{"compound": "ScNb2B6", "space_group": "P6/mmm, hexagonal", "method": "DFT (r2SCAN)", "density [g/cm³]": 5.823, "mean distance to the nearest neighbour [Å]": 2.010, "lattice constant a [Å]": 5.375, "lattice constant c [Å]": 3.370, "mean distance from the Sc site to its 12 nearest neighbours [Å]": 2.462}
{"compound": "Cs4Ba3SrBi4", "space_group": "I-42m, tetragonal", "method": "hybrid DFT (HSE06)", "volume [Å³/atom]": 54.7}
{"compound": "Nb2MoO8", "space_group": "Cm", "method": "r2SCAN+rVV10", "remark": "doubtful: it includes the strain energy of another functional's geometry", "formation energy [eV/atom]": -2.65}
{"compound": "Ta2VMnCo2", "space_group": "C2/m", "method": "PET-OMat-S (machine-learned potential)", "remark": "without LO-TO splitting", "highest zone-center phonon [cm-1]": 340}
{"compound": "Zn5S3Te2", "space_group": "R3m, rhombohedral", "method": "Stillinger-Weber (force field)", "lowest optical phonon at the zone centre (negative if imaginary) [cm⁻¹]": 43.90}
{"compound": "VWS2Se2", "space_group": "Cm", "method": "PBEsol+DMFT", "largest lasting moment of a d shell in the paramagnet [μB]": 0.328, "largest instantaneous moment of a d shell [μB]": 1.826, "mass enhancement of the quasiparticles": 1.230}
{"compound": "LiCo2GaSe4", "space_group": "I-42m, tetragonal", "method": "DFT (r2SCAN)", "electron effective mass [m_e]": 1.51}
{"compound": "IrNi2MgB", "space_group": "P4/mmm, tetragonal", "method": "hybrid DFT (HSE06)", "computed band gap [eV]": 0.00}
{"compound": "LiYC", "space_group": "F-43m, cubic", "method": "GW (G₀W₀@r2SCAN)", "computed band gap [eV]": 1.30}
{"compound": "In2B3N5", "space_group": "I-4m2, tetragonal", "method": "PET-OMat-S+D3(BJ) (machine-learned potential)", "volume [Å³/atom]": 9.0}
{"compound": "CaNb2O6", "space_group": "C2/m, monoclinic", "method": "DFT (PBEsol)", "bulk modulus [GPa]": 100}
{"compound": "BeZn3Te4", "space_group": "P-43m, cubic", "method": "r2SCAN+rVV10+SOC", "computed band gap [eV]": 1.99}
{"compound": "Ag4Cd", "space_group": "Immm, orthorhombic", "system": "keeping the Ag4Zn lattice", "method": "DFT (r2SCAN)", "density of states within about 0.2 eV of the Fermi level [states/eV per atom]": 0.255}
{"compound": "HfZrNbN3", "space_group": "P-6m2", "method": "DFT (PBEsol)", "volume [Å³/atom]": 11.2}
{"compound": "Ga2AlP3", "space_group": "I-4m2, tetragonal", "system": "under 1.5 GPa pressure", "method": "PET-OMat-S+D3(BJ) (machine-learned potential)", "mean lattice thermal conductivity at 300 K [W/(m K)]": 49.75, "lattice thermal conductivity across the c axis at 300 K [W/(m K)]": 53.68, "mean lattice thermal conductivity at 300 K with a single isotope of each element [W/(m K)]": 51.13}
{"compound": "Ti2VSi3", "space_group": "Amm2", "method": "TASK", "computed band gap [eV]": 0.00}
{"compound": "Si3Ge2Sn", "space_group": "I-4m2", "system": "+1.2% uniaxial strain along [001]", "method": "hybrid DFT (HSE06)", "computed smallest direct gap [eV]": 0.830}
{"compound": "Sc2Bi3Sb3S12", "space_group": "R3, rhombohedral", "method": "rev-vdW-DF2", "remark": "doubtful: it includes the strain energy of another functional's geometry", "energy of mixing from ScBi3S6 and ScSb3S6 in the R-3 structure [meV/atom]": 1.512}
{"compound": "In5As3Sb2", "space_group": "I-4m2, tetragonal", "method": "hybrid DFT (HSE06)", "computed smallest direct gap [eV]": 0.163, "experimental value": "InAs0.6Sb0.4 (random alloy without CuPt ordering, F-43m): band gap = 0.12 eV (film, 13 K, photoluminescence)"}
{"compound": "Mg3Ge2ZnO6", "space_group": "Pm, monoclinic", "method": "rVV10", "electron effective mass [m_e]": 0.60}
{"compound": "RbKZn2P2", "space_group": "P-3m1, trigonal", "method": "DFT (PBEsol)", "elastic Debye temperature [K]": 321.3}
{"compound": "GeSi2", "space_group": "Imma, orthorhombic", "system": "+0.5% strain applied along the [010] axis", "method": "revTPSS", "energy relative to the unstrained cell [meV/atom]": 0.234, "uniaxial stress, positive in tension [GPa]": 0.733}
{"compound": "SrAg2Te2", "space_group": "P-3m1, trigonal", "method": "DFT (r2SCAN)", "computed smallest direct gap [eV]": 1.389}
{"compound": "ScYS3", "space_group": "R3c, rhombohedral", "method": "r2SCAN+D3(BJ)-ATM", "remark": "doubtful: it includes the strain energy of another functional's geometry", "formation energy [eV/atom]": -2.37}